Sn2Cd2Se3Te (Pmmm) by PET-OMat-S (machine-learned potential) -> B0 48 GPa
WGeSi (Cm) by PET-OMat-S (machine-learned potential) -> G_Hill 136.4 GPa, VRH Young's modulus 328.8 GPa
Mg2AuGe (F-43m) by rSCAN -> density of states N(E) averaged over approximately EF ± 0.2 eV 0.490 states/eV per atom, mean magnitude of the group velocity on the Fermi surface 8.388 10⁵ m/s
BaW6O18 (P6mm), +3% biaxial strain in (0001), no Poisson relaxation by r2SCAN meta-GGA -> calculated electronic band gap 0.00 eV
NiCuZn2 (Pmmm), ε_biax = -2.4% in the (010) plane by DFT (PBE) -> density of states N(E) averaged over approximately EF ± 0.2 eV 0.415 states/eV per atom, mean magnitude of the group velocity on the Fermi surface 6.436 10⁵ m/s, E_strained − E_unstrained 2.178 meV atom⁻¹, mean biaxial stress (tension positive) -1.536 GPa
HfNI, sheet by DFT (PBE) -> conduction band minimum below the vacuum level 4.06 eV
Li3PS4 (I-42m), +2% uniaxial strain along [110] by RPBE+D3 -> calculated Eg^dir 2.914 eV
rock-salt HgTe (Fm-3m), at 0.5 GPa by DFT (PBEsol) -> atomic volume 26.9 Å³ per atom [expt.: HgTe (F-43m) at ambient pressure: volume = 34.01 Å³/atom (diffraction)]
moly disulfide, ultrathin sheet, uniaxial Δa/a0 = +3% at fixed transverse dimensions, with a the shortest lattice vector by PET-OMat-S (machine-learned potential) -> lowest ω_opt(Γ) (< 0 if imaginary) 269.7 cm^-1
RuCoAl2 (P21) by revPBE -> density of states N(E) averaged over approximately EF ± 0.2 eV 0.745 states/eV per atom
Hf2Zr2CN3 (Imm2), -1% biaxial strain in the (010) plane by DFT (PBE) -> density of states N(E) averaged over approximately EF ± 0.2 eV 0.258 states/eV per atom
InGaAl2O6 (Cm), ε_biax = +4.5% in the (010) plane by DFT (PBEsol) -> calculated electronic band gap 2.13 eV
NbWSe3Te (P3m1), +0.75% biaxial strain in the (0001) plane by PBE+D3(BJ) -> density of states N(E) averaged over approximately EF ± 0.2 eV 0.632 states/eV per atom, E_strained − E_unstrained 1.052 meV atom⁻¹, mean biaxial stress (tension positive) 1.354 GPa
Sr3ZrSn2O9 (Cmmm) by DFT (PBEsol) -> largest Sr–ligand distance in the first coordination shell 2.935 Å
diamond (carbon), ε_biax = +3% in the (001) plane by GW (G₀W₀@PBE) -> calculated electronic band gap 4.41 eV [expt.: unstrained C (diamond, Fd-3m): band gap = 5.4 eV (298 K)]
CaBe3O4 (P-62c) by PBE0@PBE -> calculated electronic band gap 6.20 eV